DFT results

Task: estimate the DFT-r2SCAN result for Na7Ni3Al10O24 in Amm2 (remark: the magnetic order is undecided).
Answer: maximum local magnetic moment 1.98 Bohr magnetons, spontaneous magnetization 0.08 T and E(lowest non-FM order) − E(FM) -0.1 meV per magnetic atom

Task: estimate the r2SCAN+rVV10 result for Hf3O5(O2) in P2_1/c.
Answer: ρ_calc 9.67 g/cm3, E_hull (compound itself excluded from the hull) 80 meV per atom and cohesion energy 7.40 eV per atom

Task: estimate the DFT-r2SCAN result for W2FePd in P-1.
Answer: formation energy -0.03 eV per atom

Task: estimate the DFT-r2SCAN result for Be5SiC2N2 in Pmmn.
Answer: mean atomic volume 7.7 Å³ per atom

When Ni2B (I4/mcm) is measured, the bulk modulus is 236.8 GPa (powder, high-pressure X-ray diffraction).
Task: estimate the DFT-r2SCAN result for Ni2B in I4/mcm.
Answer: bulk elastic modulus 277 GPa

Q: What does DFT-r2SCAN give for the (110) surface of Co2Pd14S7 in P-43m?
A: The E_surf is 1.17 J m-2.

Q: What does r2SCAN+U give for MnInO2(BO3) in P21/c?
A: The ρ_calc is 5.41 g/cm3 and the E_hull (compound itself excluded from the hull) is 30 meV per atom.

Q: What does DFT-r2SCAN give for Sr2AlSbO5 in P4/nmm?
A: The total magnetic moment per atom is 0.00 Bohr magnetons per atom.

Task: estimate the DFT-HSE06 result for CaCuCoF7 in C2/c.
Answer: maximum local magnetic moment 3.12 Bohr magnetons, spontaneous magnetization 0.00 T and E(lowest non-FM order) − E(FM) -19 meV per magnetic atom

Q: What does r2SCAN+rVV10 give for ZnAl2SnO6 in P2_1/c?
A: The mean atomic volume is 9.8 Å³ per atom.

Q: What does r2SCAN+rVV10 give for Y2PtP2S in P4/nmm?
A: The formation energy is -1.40 eV per atom.

Task: estimate the DFT-PBEsol result for YNb3C3 in Cm.
Answer: mean atomic volume 13.6 Å³ per atom